Calculated properties

Within PBE0@PBE, O2 Si1(010) (Pna21) (17.8-Å-thick slab) is found to have an ionization potential (IP) of 9.87 eV. When O2 Si1 (amorphous) is measured, the ionisation energy is 9.4 eV.
Within LDA, Ca2 I1 N1(11-20) (R-3m) (5.6-Å-thick slab) is found to have an ionization potential (IP) of 3.37 eV.
Within GGA-PBEsol, α-quartz GeO2(0001) (P3121) (5.7-Å-thick slab) is found to have an ionization potential (IP) of 8.15 eV.
Within LDA, Pb2 S1 Se1(11-20) (P3m1) (6.3-Å-thick slab) is found to have an ionization potential (IP) of 4.85 eV.
Within HSE06@PBE, a sheet of gamma-In2S3 (P-3m1) (2 layers) is found to have an ionization potential (IP) of 7.36 eV.
Within LDA, a (11-20)-oriented surface of lithium niobite (LiNbO2) (7.2-Å-thick slab) is found to have an ionization potential (IP) of 3.29 eV.
Within SCAN, an ultrathin sheet of monoclinic CrCl3 (layer count 2) is found to have an ionization potential (IP) of 7.52 eV.
ilmenite-type ZnSnO3(0001) (19.1-Å-thick slab) was studied in WC, where its ionization potential (IP) equals 6.76 eV.
An ultrathin sheet of Mo2 S3 Te1 was studied in LDA, where its ionization potential (IP) equals 5.53 eV.
An ultrathin sheet of Bi1 Sb1 Se1 Te2 (R3m) (layer count 2) was studied in PBE+D3(BJ) (remark: doubtful), where its ionization potential (IP) equals 5.43 eV.
B1 YN(001) (9.8-Å-thick slab) was studied in WC, where its ionization potential (IP) equals 2.92 eV.
Within PBE0@PBE, beta-Si3N4(0001) (7.3-Å-thick slab) is found to have an ionization potential (IP) of 7.06 eV.
An ultrathin sheet of Bi3 Sb1 Te6 (Cm) (1 layer thick) was studied in rev-vdW-DF2, where its ionization potential (IP) equals 5.43 eV.
Within r2SCAN+rVV10, an ultrathin sheet of As2 Te3 (C2/m) (layer count 3) is found to have an ionization potential (IP) of 4.88 eV.
ferroelectric NaNO2(110) (15.2-Å-thick slab) was studied in GGA-PBEsol, where its ionization potential (IP) equals 5.67 eV.
An ultrathin sheet of Cl2 N2 Sn1 Zr1 was studied in LAK, where its ionization potential (IP) equals 7.39 eV.
Al2 As1 Sb1(11-20) (R3m) (14.6-Å-thick slab) was studied in revTPSS, where its ionization potential (IP) equals 4.96 eV.
Bi2 O2 Te1(101) (I4/mmm) (7.6-Å-thick slab) was studied in GGA-PBEsol, where its ionization potential (IP) equals 4.17 eV.
Within r²SCAN, the (100) surface of Al3PAs2 (I-4m2) (5.9 Å film) is found to have an ionization potential (IP) of 5.67 eV.
The (100) surface of ZrO2 (P42/nmc) (3.6 Å film) was studied in GGA-PBE, where its ionization potential (IP) equals 6.25 eV.
Within r²SCAN, vacancy-ordered double perovskite Rb2TeCl6(111) (12.2-Å-thick slab) is found to have an ionization potential (IP) of 6.41 eV.
Within r2SCAN+rVV10, orthorhombic AgInS2(010) (8.2-Å-thick slab) is found to have an ionization potential (IP) of 6.13 eV.
Within PBE0@PBE, the (110) surface of chalcopyrite MgSiN2 (I-42d) (8.1 Å film) is found to have an ionization potential (IP) of 6.62 eV.
A (110)-oriented surface of rutile (TiO2) (9.7-Å-thick slab) was studied in GGA-PBEsol, where its ionization potential (IP) equals 7.28 eV. Measurements on the (110) surface of TiO2 (P42/mnm) find an ionisation energy of 8 eV ((110) face).